First-principles data

We ran DFT-r2SCAN on Sr5PdCd2 (space group Fmmm) and found that its E_form is -0.35 eV/atom. We ran DFT-HSE06 on Lu₃O₄Cl (space group R3̄m) and found that its calculated VBM–CBM gap is 5.76 eV. We ran r2SCAN+rVV10 on Mn3CrO8 (space group P-3m1) and found that its E_form is -2.04 eV/atom. When GePN₃ (space group C2/c) is calculated with r2SCAN+rVV10, the atomic volume is 9.2 Å^3/atom. We ran DFT-PBE on Pa₂U₂Sb₃ (space group P4̄m2) and found that its total magnetic moment per atom is 0.00 μ_B/atom. Experiment gives Rb2SnI6 (Fm-3m) a volume of 43.36 Å³/atom (diffraction). We ran r2SCAN+rVV10 on Rb₂SnI₆ (space group Fm3̄m) and found that its atomic volume is 42.3 Å^3/atom. When Ba2MnO4F2·H2O (space group P-421m) (u: 11.0, double counting: following, kelvin: 600) is calculated with PBEsol+DMFT at 600 K with U = 11 eV, the spectral weight on magnetic ions normalised to the total at the poorer edge of the DMFT energy gap, assigned 0 if there is no gap or a broad band sets it is 0.0 %. We ran DFT-r2SCAN on Zr₃Bi₂Te (space group P6₃/mmc) (ISPIN = 1) and found that its rigidity modulus is 37 GPa and its modulus of elasticity in tension is 97 GPa.